First-principles data

crystal, space group, system, theory, remark, result, observed
CuVO3, No. 63, -, DFT (PBEsol), -, density of states within about 0.2 eV of the Fermi level 0.297 states/eV per atom, -
Hf2Si, I4/mcm, -2% uniaxial strain along [110], DFT (PBEsol), without LO-TO splitting, top optical phonon 360 cm-1, -
RbCrS2, No. 160, (10-10) in-plane biaxial strain of +2%, DFT (PBEsol), -, "largest spin moment on one atom 2.856 μB; energy relative to the unstrained cell 6.087 meV/atom; mean in-plane stress, positive in tension 2.288 GPa", -
Hf2Cr3Mn, No. 166, +2.4% [11-20] uniaxial strain, DFT (PBEsol), -, volume 14 Å³/atom, -
CaAuMgSi2, I-4m2, -, r2SCAN meta-GGA, -, lowest optical phonon at the zone centre (negative if imaginary) 97.57 cm⁻¹, -
RbAgZnSe2, No. 67, -, r2SCAN meta-GGA, -, mean electron mass 0.27 m_e, -
CrS, P63/mmc, -, r2SCAN meta-GGA, not the ground state, net moment 2.0 μB/atom, -
AgGaGe5, No. 123, -, HSE06 hybrid DFT, -, theoretical band gap 0.0 eV, -
Hf2CrIn, P4/mmm, +2.4% uniaxial strain along [100], r2SCAN meta-GGA, -, volume 19 Å³/atom, -
Na2TaBiO6, R3, +0.8% biaxial strain in the (0001) plane, rev-vdW-DF2, -, theoretical smallest direct gap 1.549 eV, -
Al6N2P3As, No. 156, using the Ga6N2P3As cell parameters, r2SCAN meta-GGA, -, mean distance to the nearest neighbour 2.160 Å; mean distance from the Al site to its first shell of neighbours 2.248 Å, -
HfW2N, No. 65, -, r2SCAN meta-GGA, -, volume 15 Å³/atom, -
Ba2Pd3Ga, No. 25, using the Ba2Au3Ga cell parameters, DFT (PBEsol), without LO-TO splitting, top optical phonon 171 cm-1, -
K2SrNi2S4, C2/m, -, MACE-MPA-0 (machine-learned potential), -, elastic Debye temperature 220.3 K, -
AlIn2B2As5, No. 8, -, PET-MAD-S 1.6 (machine-learned potential), -, shear modulus (Hill average) 47.23 GPa; Young's modulus (Hill average) 118.0 GPa; highest zone-centre vibration of the computed cell 587.1 cm⁻¹; energy of mixing from Al3B2As5 and In3B2As5 in the Imm2 structure -0.349 meV/atom; Poisson's ratio (Hill average) 0.249; Vickers hardness (empirical estimate) 7.132 GPa, -
RbBaBi, No. 129, -, MGGAC, -, mean electron mass 0.28 m_e, -
BNbO4, I41/amd, -, r2SCAN meta-GGA, -, volume 9 Å³/atom, volume = 8.81 Å³/atom (diffraction)
BaCaS4, No. 13, -, HSE06 hybrid DFT, -, mean distance from Ba to its 8 nearest neighbours 3.180 Å, -
LaZnAl, No. 187, -, r2SCAN meta-GGA, -, energy of formation -0.4 eV/atom, -
RbIrS2, No. 160, using the CsIrS2 cell parameters, HSE06 hybrid DFT, -, theoretical band gap 2.2 eV, -
TiSi2C3, P3m1, -3% uniaxial strain along [0001], TM, -, "energy relative to the unstrained cell 12.68 meV/atom; uniaxial stress, positive in tension -11.98 GPa", -
MgZnInSn, No. 156, -, SOGGA, -, density of states within about 0.2 eV of the Fermi level 0.402 states/eV per atom; mean Fermi velocity 8.760 10⁵ m/s, -
BeZnSi2Sb4, I-4, -, DFT (PBEsol), -, density 5.016 g/cm³; mean distance to the nearest neighbour 2.499 Å; lattice constant a 5.899 Å; lattice constant c 11.75 Å; mean distance from Sb to its 4 nearest neighbours 2.552 Å, -
Ga2SiTe, I-42d, -, DFT-LDA, -, theoretical band gap 0.7 eV, -
Ca2MgAl2Se6, No. 1, -, r2SCAN meta-GGA, doubtful: the cell and its end members may not have kept one structure, energy of mixing from Mg3Al2Se6 and Ca3Al2Se6 in the R3 structure 27.51 meV/atom, -
CdSnSb2, I-42d, -, TM, doubtful: it includes the strain energy of another functional's geometry, energy of formation 0.1 eV/atom, -
Rh2PtGa, No. 123, -, r2SCAN+SOC, -, volume 14 Å³/atom, -
InScAl3N5, No. 160, -1.2% [0001] uniaxial strain, MACE-MPA-0 (machine-learned potential), -, "energy relative to the unstrained cell 1.535 meV/atom; uniaxial stress, positive in tension -3.273 GPa", -
Cs2LiAlCl6, No. 225, -, DD-RSH-CAM, -, theoretical band gap 7.1 eV, -
TiAlSi, No. 63, -, DFT (PBEsol), -, longitudinal speed of sound in a polycrystal 8.115 km/s; transverse speed of sound in a polycrystal 4.955 km/s; elastic Debye temperature 664.9 K, -
Ca2Cu2Sn, Cmmm, -, r2SCAN meta-GGA, doubtful: it relaxed to a cell whose proportions differ from the given one's by over 8%; without LO-TO splitting, top optical phonon 202 cm-1, -
grossite CaAl4O7, -, -, r2SCAN+D4, -, volume 12 Å³/atom, "volume = 12.42 Å³/atom (295 K, diffraction)"